{"formula": "cubic O1 Zn1", "sg": "Pm-3n", "experiment": "O1 Zn1 (P63mc): volume 11.90 Å³/atom (293 K, diffraction)", "xc": "r2SCAN+D3(BJ)-ATM", "cell volume per atom [Å3/atom]": 14.4}
{"formula": "Zr6MoSn", "sg": "Pm-3", "xc": "PET-MAD-S 1.6 (machine-learned potential)", "lowest q = 0 optical phonon frequency ν_opt (minus sign if imaginary) [cm^-1]": 92.85}
{"formula": "tetragonal Hf1 Sb1 Ti1", "sg": "P4/nmm", "xc": "DFT-PBEsol", "lowest q = 0 optical phonon frequency ν_opt (minus sign if imaginary) [cm^-1]": 54.32, "ρph(300 K) in the ab plane [μΩ cm]": 17.13, "phonon resistivity ρph parallel to c at T = 300 K [μΩ cm]": 56.16, "e-ph coupling constant": 0.258, "electronic mean free path at T = 300 K [nm]": 8.224}
{"formula": "BaCaGa", "sg": "I4mm", "xc": "PET-OMAD-S (machine-learned potential)", "cell volume per atom [Å3/atom]": 34.1}
{"formula": "cubic Mo1 O4 Sn1", "sg": "P213", "xc": "DFT-PBEsol", "cell volume per atom [Å3/atom]": 16.0}
{"formula": "rhombohedral Cd4 S5 Se3 Zn4", "sg": "R3m", "case": "on the lattice of Mg4Zn4S5Se3", "xc": "HISS", "computed minimum direct energy gap [eV]": 2.246}
{"formula": "SrNiSn2Ge", "sg": "I4mm", "xc": "r2SCAN+rVV10", "average DOS within approximately ±0.2 eV of the Fermi level [states/eV per atom]": 0.287}
{"formula": "monoclinic Br2 I4 Na1 Rb2 Rh1", "sg": "C2/m", "xc": "DFT-r2SCAN", "remark": "without LO-TO splitting", "top zone-centre optical mode [cm^-1]": 234}
{"formula": "tetragonal Br4 Cs2 I2 Ti1", "sg": "I4/mmm", "xc": "r2SCAN+D3(BJ)-ATM", "cell volume per atom [Å3/atom]": 37.0}
{"formula": "monoclinic Cl1 Ga1", "sg": "C2/m", "case": "+1.2% shear strain between [100] and [010]", "xc": "optPBE-vdW", "lowest q = 0 optical phonon frequency ν_opt (minus sign if imaginary) [cm^-1]": 50.74}
{"formula": "K2SnCl2I4", "sg": "C2/m", "xc": "r2SCAN+D3(BJ)-ATM", "remark": "doubtful", "direction-averaged optical dielectric constant": 3.756, "mean long-wavelength refractive index": 1.938}
{"formula": "NaBe4As3", "sg": "R-3m", "xc": "DFT-PBEsol", "ΔHf [eV per atom]": -0.19}
{"formula": "AuPd", "sg": "P-6m2", "case": "on the lattice of PtPd", "xc": "DFT (LDA)", "average DOS within approximately ±0.2 eV of the Fermi level [states/eV per atom]": 0.552, "average vF [10⁵ m/s]": 5.929}
{"formula": "monoclinic Al1 In3 S2 Se4", "sg": "Cm", "xc": "DFT-PBEsol", "εs": 8.4}
{"formula": "monoclinic O4 V1 Zr1", "sg": "Pc", "xc": "DFT (LDA)", "average DOS within approximately ±0.4 eV of the Fermi level [states/eV per atom]": 0.405, "spin polarisation in the vicinity of the Fermi level [%]": 85.84, "largest single-site spin moment (m_max) [μ_B]": 0.945}
{"formula": "monoclinic Mo5 Nb4 Ta2 W1", "sg": "Cm", "xc": "DFT-r2SCAN", "ΔHf [eV per atom]": -0.08}
{"formula": "tetragonal Al5 N6 Sc1", "sg": "P-4m2", "case": "-1.6% biaxial strain in the (110) plane", "xc": "DFT-HSE06", "computed minimum direct energy gap [eV]": 3.954}
{"formula": "tetragonal Ag1 Ga2 Li1 S4", "sg": "I-42m", "xc": "HISS", "lowest q = 0 optical phonon frequency ν_opt (minus sign if imaginary) [cm^-1]": 66.76}
{"formula": "orthorhombic ordered GaP0.8As0.2", "sg": "Imm2", "experiment": "GaP0.8As0.2 (alloy, F-43m): band gap 2.06 eV (polycrystal, indirect, photovoltaic and luminescence)", "xc": "DFT-HSE06", "computed electronic band gap [eV]": 2.16}
{"formula": "cubic ordered Mg1.75Zn0.25Si", "sg": "P-43m", "xc": "SevenNet-0 (machine-learned potential)", "polycrystalline P-wave velocity [km/s]": 6.259, "speed of sound (shear waves, polycrystal) [km/s]": 3.182, "θD from elastic constants [K]": 385.6}
{"formula": "rhombohedral In5 N3 P2", "sg": "R-3m", "xc": "DFT-HSE06", "cell volume per atom [Å3/atom]": 15.5}
{"formula": "BaCd2S3", "sg": "Immm", "case": "on the lattice of BaSr2S3", "xc": "PET-OMat-S (machine-learned potential)", "lowest q = 0 optical phonon frequency ν_opt (minus sign if imaginary) [cm^-1]": -155.3}
{"formula": "LiRb2TeF", "sg": "P4/mmm", "xc": "PBEsol+D3(BJ)", "computed minimum direct energy gap [eV]": 0.812}
{"formula": "monoclinic Ge2 Ru1", "sg": "C2/m", "xc": "DFT-HSE06", "cell volume per atom [Å3/atom]": 15.3}
{"formula": "orthorhombic Al1 Fe1", "sg": "Imma", "case": "+3% biaxial strain in the (001) plane, other dimensions held", "xc": "DFT (LDA)", "net magnetization [μB per atom]": 0.93}
{"formula": "tetragonal Al1 As1", "sg": "P42/mnm", "experiment": "Al1 As1 (F-43m): Grüneisen parameter 0.66 (high-temperature value, thermal expansion)", "xc": "DFT-r2SCAN", "remark": "doubtful", "Grüneisen constant γ at 300 K": 0.535}
{"formula": "LaAu4Pd", "sg": "F-43m", "xc": "DFT-PBEsol", "remark": "without LO-TO splitting", "top zone-centre optical mode [cm^-1]": 226}
{"formula": "NiAs-type MgSe", "sg": "P63/mmc", "case": "-1.5% biaxial strain in the (0001) plane", "experiment": "unstrained MgSe (zincblende, F-43m): band gap 4.0 eV", "xc": "DFT-r2SCAN", "computed minimum direct energy gap [eV]": 3.367}
{"formula": "trigonal Mo1 S3 Se1 W1", "sg": "P3m1", "case": "at 2 GPa", "xc": "r2SCAN+rVV10", "cell volume per atom [Å3/atom]": 18.0}
{"formula": "PbFCl-type YSF", "experiment": "YSF (P63/mmc): volume 19.75 Å³/atom (diffraction)", "xc": "Hartree-Fock+SOC", "cell volume per atom [Å3/atom]": 17.2}
{"formula": "tetragonal Ba1 Eu4 Mg1", "sg": "P4/mmm", "xc": "PET-OMat-S (machine-learned potential)", "lowest q = 0 optical phonon frequency ν_opt (minus sign if imaginary) [cm^-1]": 33.58}
{"formula": "cubic Al2 O4 Sr1", "sg": "Fd-3m", "experiment": "Al2 O4 Sr1 (P21): optical gap 6.5 eV (onset of fundamental absorption in VUV spectra)", "xc": "mTASK", "computed electronic band gap [eV]": 6.13}